formula  space group  case  method  result  experiment
orthorhombic Hg2K  Imma  -  MACE-MPA-0 (machine-learned potential)  volume per atom 34.5 Å³ per atom  volume = 30.55 Å³/atom (diffraction)
ZnO  F-43m  Y substituting for Zn, 1 in 16  MACE-MPA-0+D3(BJ) (machine-learned potential)  substitution energy E_sub -3.54 eV  -